Simulation summary

Experimentally, Fe3C (cementite, Pnma) has a saturation moment per atom of 1.2 μB (291 K, average per Fe atom at 18 C). With GGA-PBEsol, we obtain for rhombohedral Fe<sub>3</sub>C [R-3c, #167] (up-up-down spin configuration) a total magnetic moment per atom of 0.35 μB per atom.
Calculations on GdOCl [P4/nmm] (+3% uniaxial strain along [001]) with B3LYP yield a total magnetic moment per atom of 2.33 μB per atom.
Calculations on rhombohedral InGaCrAlO<sub>6</sub> [R3, #146] (up-up-down spin configuration) with SOGGA yield a total magnetic moment per atom of 0.10 μB per atom.
Calculations on rhombohedral Hf<sub>3</sub>MoSe<sub>6</sub> [R-3, #148] with r2SCAN meta-GGA yield a total magnetic moment per atom of 0.16 μB per atom.
With MS1, we obtain for tetragonal Co<sub>4</sub>NiAl<sub>3</sub> [P4mm, #99] a total magnetic moment per atom of 0.71 μB per atom.
Calculations on orthorhombic MgLa<sub>2</sub>Co<sub>2</sub> [Cmmm, #65] (+2.4% uniaxial strain parallel to [001]) with BEEF-vdW yield a total magnetic moment per atom of 0.30 μB per atom.
With r2SCAN meta-GGA, we obtain for cubic SrPbZrVO<sub>6</sub> [F-43m, #216] a total magnetic moment per atom of 0.10 μB per atom.
Calculations on Fe6CoSi7 [P4/mmm] with GGA-PBEsol yield a total magnetic moment per atom of 0.05 μB per atom.
With HSE12, we obtain for FeIn5 [I4/mcm] a total magnetic moment per atom of 0.49 μB per atom.
In the lab, Cr0.25Pt0.75 (Pm-3m) shows a saturation moment per atom of 0.63 μB (spontaneous magnetization). With OFR2, we obtain for hexagonal CrPt<sub>3</sub> [P6<sub>3</sub>/mmc, #194] (moments aligned ↑↑↓↓) a total magnetic moment per atom of 0.00 μB per atom.
With HSE06 hybrid DFT, we obtain for Ag2Co2TeO6 [C2/m] a total magnetic moment per atom of 0.55 μB per atom.
Calculations on orthorhombic Co<sub>3</sub>Cu<sub>3</sub>Sn<sub>2</sub> [Pmmm, #47] with TM yield a total magnetic moment per atom of 0.37 μB per atom.